orthorhombic intermetallic V$_2$Al (Cmcm, no. 63)
functional: optB86b-vdW
computed band gap: 0.00 eV

monoclinic Ba$_2$Ca$_2$SiGeS$_8$ (Pm, no. 6)
functional: r2SCAN meta-GGA
atomic volume: 25.3 A^3/atom

magnesium metagermanate ilmenite
functional: r2SCAN meta-GGA
remark: without LO-TO splitting
highest Γ-point phonon frequency: 714 cm^-1
measured: highest zone-centre phonon 719 cm⁻¹ (powder, 293 K, Raman spectroscopy)

tetragonal SbSO (I4/mmm, no. 139), -1% uniaxial deformation along [110]
functional: r2SCAN-L
computed band gap: 0.00 eV

cubic ordered Hf$_{0.5}$Zr$_{0.5}$Pd$_2$ (F$\bar{4}$3m, no. 216)
functional: MACE-MPA-0 (machine-learned potential)
bulk modulus B: 161 GPa

monoclinic titania (TiO$_2$) (C2/m, no. 12)
functional: PET-OMat-S (machine-learned potential)
lowest optical phonon frequency at Γ (imaginary shown as negative): 132.0 cm^-1

hexagonal YTaN$_2$ (yttrium tantalum nitride) (P6$_3$/mmc, no. 194)
functional: DFT (PBEsol)
bulk modulus B: 264 GPa

hexagonal InBiO$_2$ (indium bismuth oxide) (P6$_3$/mmc, no. 194)
functional: r2SCAN meta-GGA
lowest optical phonon frequency at Γ (imaginary shown as negative): 35.71 cm^-1

orthorhombic Ti$_4$Ta$_4$SiGe$_3$ (Amm2, no. 38), cell parameters taken from Zr$_4$Ta$_4$SiGe$_3$
functional: DFT (PBEsol)
remark: without LO-TO splitting
highest Γ-point phonon frequency: 307 cm^-1

tetragonal intermetallic NbW$_5$Mo$_2$ (I4/mmm, no. 139)
functional: r2SCAN+SOC
density of states within about 0.2 eV of the Fermi energy: 0.450 states/eV per atom

tetragonal Sr$_3$CaS$_3$O (P4/mmm, no. 123)
functional: SG4
conduction-band effective mass: 0.41 mₑ

ZrAgGa (F-43m)
functional: vdW-DF-cx
remark: without LO-TO splitting
highest Γ-point phonon frequency: 211 cm^-1

monoclinic diindium pentatelluride (In$_2$Te$_5$) (C2/m, no. 12), +0.75% uniaxial deformation along [010]
functional: rVV10
remark: without LO-TO splitting
highest Γ-point phonon frequency: 183 cm^-1

hexagonal intermetallic Ti$_6$InSn (P$\bar{6}$m2, no. 187)
functional: HSE06 hybrid DFT
atomic volume: 17.7 A^3/atom

trigonal Ta$_2$Nb$_2$CN (P$\bar{3}$m1, no. 164)
functional: vdW-DF3-opt1
atomic volume: 13.6 A^3/atom

orthorhombic La$_2$RuP (lanthanum ruthenium phosphide) (Amm2, no. 38)
functional: BEEF-vdW
formation energy: -0.84 eV atom⁻¹

Rb2NaScCl6 (Fm-3m)
functional: evGW0@r2SCAN
computed band gap: 8.14 eV

SrIr2Ge2 (Fmmm)
functional: r2SCAN meta-GGA
lattice constant a: 5.935 Å
b: 5.938 Å
c lattice constant: 10.81 Å
density: 10.77 g cm⁻³
mean nearest-neighbour distance: 2.626 Å
average distance between Sr and its 16 nearest neighbours: 3.356 Å

tetragonal LuNiSiN (P4/nmm, no. 129)
functional: SevenNet-l3i5 (machine-learned potential)
modulus of rigidity (Hill average): 34.79 GPa
VRH-averaged elastic modulus E: 97.19 GPa
elastic tensor component C$_{11}$: 170.9 GPa
elastic tensor component C$_{12}$: 132.8 GPa
elastic tensor component C$_{13}$: 137.4 GPa
elastic tensor component C$_{33}$: 306.2 GPa

triclinic Lu$_2$IClBr$_4$ (P1, no. 1)
functional: optB88-vdW
remark: doubtful
conduction-band effective mass: 0.94 mₑ

monoclinic Mn$_2$FeCoAs$_8$ (manganese iron cobalt arsenide) (C2/m, no. 12)
functional: rVV10
magnetic moment per atom: 0.16 Bohr magnetons per atom

orthorhombic TlNbO$_4$ (thallium niobium oxide) (Pnc2, no. 30)
functional: DFT (PBEsol)
remark: doubtful: two programs disagree under PBEsol
conduction-band effective mass: 0.84 mₑ

tetragonal intermetallic Ta$_2$Co (I4/mcm, no. 140)
functional: DFT (PBEsol)
ρλ along the c-axis: 12.59 10⁻¹⁶ Ω m²

trigonal Sn$_6$SSe$_4$Te (P3m1, no. 156)
functional: r2SCAN meta-GGA
atomic volume: 28.2 A^3/atom

monoclinic Hf$_2$TiN$_2$ (hafnium titanium nitride) (C2/m, no. 12)
functional: r2SCAN+D3(BJ)-ATM
density of states within about 0.4 eV of the Fermi energy: 0.452 states/eV per atom

rhombohedral intermetallic WCu$_5$ (R32, no. 155)
functional: DFT-LDA
magnetic moment per atom: 0.00 Bohr magnetons per atom

MgTaCu2 (Fm-3m)
functional: HSE06 hybrid DFT
remark: doubtful: it includes the strain energy of another functional's geometry
formation energy: 0.18 eV atom⁻¹

tetragonal CaAuZn$_2$Si (calcium gold zinc silicide) (I4mm, no. 107), -3.6% uniaxial deformation along [100]
functional: DFT (PBEsol)
density of states within about 0.2 eV of the Fermi energy: 0.341 states/eV per atom
energy relative to the unstrained structure: 7.179 meV atom⁻¹
uniaxial stress (tension positive): -3.066 GPa

trigonal PbSn$_2$Te$_3$ (lead tin telluride) (P$\bar{3}$m1, no. 164)
functional: r2SCAN meta-GGA
modulus of rigidity (Hill average): 29.24 GPa
VRH-averaged elastic modulus E: 71.65 GPa
elastic tensor component C$_{11}$: 80.42 GPa
elastic tensor component C$_{12}$: 17.62 GPa
elastic tensor component C$_{13}$: 31.93 GPa

tetragonal KNa$_2$SbO$_4$ (I$\bar{4}$2m, no. 121)
functional: TASK
conduction-band effective mass: 0.71 mₑ

cubic intermetallic IrAg$_7$ (Fm$\bar{3}$m, no. 225)
functional: PET-OMat-S (machine-learned potential)
remark: without LO-TO splitting
highest Γ-point phonon frequency: 177 cm^-1

tetragonal ordered ZnSe$_{0.2}$Te$_{0.8}$ (I$\bar{4}$m2, no. 119)
functional: r2SCAN meta-GGA
atomic volume: 27.3 A^3/atom